Simulation summary

Calculations on the (001) surface of Mg3Ga2Ge3 in Pnma with r2SCAN yield a γ_surf of 0.65 J m-2.
Calculations on a (010)-oriented Ag2SbSe3 surface in Pnma with r2SCAN (remark: on (010), next to Se) yield a final-state energy for H2 dissociation onto adjacent sites (r2SCAN) of -0.07 eV.
Calculations on a (110)-oriented GaCo5Ti2B2 surface in P4/mbm with r2SCAN yield a workfunction of 4.14 eV.
With r2SCAN, we obtain for a (111)-oriented Ti7Al16AgO40 surface in Fmm2 a γ_surf of 1.54 J m-2.
Calculations on OsY6O12 in R-3 with r2SCAN yield a B0 of 154 GPa.
With r2SCAN, we obtain for a (11-1)-oriented Ta3Zr2Ge4 surface in P21/c a γ_surf of 1.82 J m-2.
Calculations on the (100) surface of Nb14S5 in Pnma with r2SCAN (remark: on (100), with the saddle 0.70 eV below the gas) yield a r²SCAN barrier height Eb for dissociative chemisorption of gaseous H2O of 0.00 eV.
With r2SCAN, we obtain for ZrSc4Zn3Ag8F28 in P1 a ρ of 5.02 g/cm³, a formation energy with respect to competing phases of 72 meV per atom and an atomization energy per atom of 4.48 eV per atom.
Calculations on WB26N27 in Cm with r²SCAN+rVV10 (remark: the magnetic order is undecided) yield a largest local moment of 0.34 μB, a saturation magnetic polarisation Js of 0.02 T and an energetic preference for ferromagnetism over the lowest-lying alternative ordering of 0.0 meV per magnetic atom.
With r2SCAN, we obtain for Zn2SnO4 in P4122 a stabilisation energy of the self-trapped hole relative to the delocalised hole of 0.426 eV and a single-particle level of the hole polaron measured from the VBM of 1.09 eV.
With HSE06, we obtain for xenotime-type lutetium arsenate an average volume per atom of 12.7 Å³/atom. Experimentally, it has a volume of 12.53 Å³/atom (diffraction).
With evGW0 from r²SCAN, we obtain for ZnBeSi2N4 in I-4 a minimum vertical QP gap in eigenvalue-only self-consistent GW with fixed W (evGW0) of 5.85 eV.
Calculations on CoTi2O5 in Cmcm with r²SCAN+U yield a largest local moment of 2.54 μB, a saturation magnetic polarisation Js of 0.00 T and an energetic preference for ferromagnetism over the lowest-lying alternative ordering of -12 meV per magnetic atom.
Calculations on alumotantite (aluminum tantalate) with DD-RSH-CAM with spin-orbit coupling yield a calculated DD-RSH-CAM direct–fundamental gap difference Eg,dir − Eg of 0.03 eV.
With r2SCAN, we obtain for a (111)-oriented Ta5Ge3 surface in I4/mcm a workfunction of 4.31 eV.
Calculations on AcNaS2 in I41/amd with r2SCAN yield a shear modulus μ of 24 GPa and a Young modulus of 60 GPa.
With PBEsol, we obtain for Zr2TaGe2 in P4/mbm an average surface energy γ_avg of the Wulff particle of 2.139 J m-2, a percentage of total facet area from the dominant form in the equilibrium morphology of 43 %, a degree of flatness of the equilibrium particle shape of 1.02, a particle elongation (Gibbs–Wulff construction) of 1, a sphericity (Wulff construction) of 0.96 and an energy of formation of a 5 nm nanocrystal of -0.501 eV per atom.
Calculations on Mg2P2Se6 in C2/m with r²SCAN+rVV10 yield a shear modulus μ of 17 GPa and a Young modulus of 43 GPa.
With HSE06, we obtain for Na2UGeO6 in P42/m a magnetic moment of 0.00 Bohr magnetons per atom.
With r2SCAN, we obtain for a (100)-oriented Zn11Gd3 surface in Immm a γ_surf of 1.24 J m-2.
Calculations on ZrY2O5 in C2/c with r2SCAN yield a calculated bandgap of 3.87 eV.
With r2SCAN, we obtain for TiGeSe in P4/nmm a magnetic moment of 0.00 Bohr magnetons per atom.
With r²SCAN+D4, we obtain for AsSe2 in C2/m an average volume per atom of 24.1 Å³/atom.
Calculations on a (10-1)-oriented Ga2Sr3As4 surface in C2/c with r²SCAN+rVV10 yield a γ_surf of 0.58 J m-2.
With HSE06, we obtain for Mo6Th2SrK2O24 in P-1 a calculated smallest direct gap of 4.17 eV, a calculated Eg^SOC of 4.15 eV, a ρ of 5.28 g/cm³ and a formation energy with respect to competing phases of 52 meV per atom.
With r2SCAN, we obtain for Ir4LaGe6 in I-42m an average volume per atom of 18.2 Å³/atom.
With r²SCAN+rVV10, we obtain for a (110)-oriented Bi3SrBa surface in Pnna an ionization potential (IP) of 3.54 eV.
With r2SCAN, we obtain for HfMgN2 in I41/amd a calculated smallest direct gap of 1.19 eV.
Calculations on Ni3CuO4 in Cmmm with r²SCAN+U+rVV10 yield an enthalpy of formation of -1.09 eV per atom.
Calculations on Lu4N2S3 in C2/m with HSE06 yield a calculated smallest direct gap of 2.44 eV.
Calculations on VY2O5 in C2/c with HSE06 yield a calculated bandgap of 2.76 eV.
With vdW-DF-cx, we obtain for Ca18Ga17SbSe18S27 in P3m1 a calculated bandgap of 0.54 eV.